When chalcopyrite beryllium silicon nitride (external pressure of 10 GPa) is calculated with r²SCAN, the calculated band gap is 4.22 eV.

We ran r²SCAN on Ta2CuPdAl2 (#12) and found that its calculated band gap is 0.00 eV.

When ScGa2AlN4 (#115) is calculated with optB88-vdW, the calculated band gap is 2.19 eV.

We ran GGA-PBEsol on TaNbCo (Fmmm) and found that its calculated band gap is 0.00 eV.

When CaGeSe2 (#6) is calculated with HSE, the calculated band gap is 1.07 eV.

We ran PBEsol+D3 on Se2S (#5) (-1.2% biaxial strain parallel to (010)) and found that its calculated band gap is 1.19 eV.

When HfSn2PtS8 (#12) is calculated with GGA-PBEsol, the calculated band gap is 0.66 eV.

When Mg4Pt2InAl (#187) is calculated with HSE, the calculated band gap is 0.00 eV.

When Mg2Si2PSbAs2 (C2) (-1.5% biaxial strain in the (001) plane) is calculated with HSE, the calculated band gap is 1.51 eV.

Experimentally, Al0.2Ga0.8N (alloy, P63mc) has a band gap of 3.81 eV (film, photoluminescence peak). When Ga4AlN5 (#160) is calculated with DD-r2SCANH, the calculated band gap is 3.91 eV.

Experimentally, unstrained ZnS (sphalerite, F-43m) has a band gap of 3.6 eV. When 10H-ZnS (P63mc) (+0.75% biaxial strain in the (11-20) plane) is calculated with DD-r2SCANH, the calculated band gap is 3.88 eV.

We ran AM05 on MnGa (#198) (at the lattice parameters of MnSi) and found that its calculated band gap is 0.00 eV.

We ran HSE on FeCr2S4 (iron thiochromite) (#12) (-0.8% biaxial strain parallel to (001)) and found that its calculated band gap is 0.00 eV.

In the lab, SiO2 (phase not stated) shows a band gap of 9.0 eV (300 K). We ran r²SCAN on SiO2 (silicon(IV) oxide) (#40) and found that its calculated band gap is 6.38 eV.

When GaAlB2N4 (Pm) is calculated with evGW@r2SCAN, the calculated band gap is 5.71 eV.

We ran HSE on NiAs-type titanium(II) selenide (-1% biaxial strain parallel to (11-20)) and found that its calculated band gap is 0.00 eV.

We ran WC on Hf2PdCu3 (#99) and found that its calculated band gap is 0.00 eV.

When RbKMgH4 (#107) (external pressure of 5 GPa) is calculated with HSE, the calculated band gap is 4.74 eV.

In experiments on CaAl2S4 (Fddd), the optical gap is 4.83 eV (at 13 K, by optical absorption, on a single crystal). We ran PBEsol+D3(BJ) on CaAl2S4 (R-3m) and found that its calculated band gap is 1.66 eV.

When Cu2CoSiSe2Te2 (#5) is calculated with HSE (remark: not the ground state), the calculated band gap is 1.04 eV.

We ran WC on Bi3Sb2Se (#164) and found that its calculated band gap is 0.00 eV.

We ran mBEEF on SrPtP (#187) and found that its calculated band gap is 0.00 eV.

Experimentally, PtSe2 (1T, P-3m1) has a band gap of 0.62 eV (film, bilayer, scanning tunneling spectroscopy). We ran rVV10 on PtSe2 (platinum(IV) selenide) (#166) (remark: doubtful: the gap is so narrow that the bands may be crossed or inverted) and found that its calculated band gap is 0.06 eV.

We ran RS-DDH on MgAl2O4 spinel (Fd-3m) and found that its calculated band gap is 8.79 eV.

We ran HSE on Li3Ag2HgAt6 (#157) and found that its calculated band gap is 0.00 eV.

We ran HISS on PtSnSeS2 (#12) (-2.25% biaxial strain parallel to (010)) and found that its calculated band gap is 2.37 eV.

Experimentally, unstrained HgSe (F-43m) has a band gap of 0.0 eV (zero-gap material). When HgSe (mercury(II) selenide) (#62) (-1.5% biaxial strain parallel to (100)) is calculated with r2SCAN+rVV10, the calculated band gap is 0.33 eV.

When ZrSiC2 (#156) (-1.2% biaxial strain parallel to (0001)) is calculated with GW (G₀W₀@r2SCAN), the calculated band gap is 0.99 eV.

When CsRb2KH4 (#123) (-3% biaxial strain parallel to (001)) is calculated with r²SCAN, the calculated band gap is 2.54 eV.

When Zr2Pd2Ag2InAl (#115) is calculated with GGA-PBEsol, the calculated band gap is 0.00 eV.

We ran PBEsol+U on zircon-type titanium orthosilicate and found that its calculated band gap is 2.86 eV.

When SbAsTeSe2 (Cm) is calculated with ωB97X, the calculated band gap is 4.28 eV.